First-principles data

Task: estimate the MACE-MPA-0 (machine-learned potential) result for Al$_{5}$Cu (P$\bar{3}$m1, No. 164).
Answer: mean atomic volume 15.6 Å3/atom

Task: estimate the PBE+D3(BJ) result for ClGa (R$\bar{3}$m, No. 166).
Answer: mean atomic volume 24.9 Å3/atom

Q: What does PW91 give for B2 MgAg (Pm-3m) (-1.5% biaxial strain in the (001) plane)?
A: The mean atomic volume is 18.3 Å3/atom.
In the lab, unstrained MgAg (Pm-3m) shows a volume of 16.85 Å³/atom (diffraction).

Task: estimate the MACE-MPA-0 (machine-learned potential) result for Co$_{2}$Ir (I4/mmm, No. 139) (remark: not the ground state).
Answer: mean atomic volume 12.3 Å3/atom

Q: What does PBE give for SiGe7 (Pmm2)?
A: The mean atomic volume is 23.5 Å3/atom.

Q: What does PBE give for Ag8SnSe6 (Pmn21)?
A: The mean atomic volume is 24.1 Å3/atom.
In experiments on Ag8SnSe6 (Pmn21), the volume is 22.80 Å³/atom (diffraction).

Q: What does SevenNet-0 (machine-learned potential) give for KS$_{2}$Y (R$\bar{3}$m, No. 166)?
A: The mean atomic volume is 26.4 Å3/atom.
Experimentally, it has a volume of 25.54 Å³/atom (293 K, diffraction).

Q: What does r2SCAN give for As$_{3}$O$_{12}$RbSn$_{2}$ (R$\bar{3}$, No. 148)?
A: The mean atomic volume is 14.7 Å3/atom.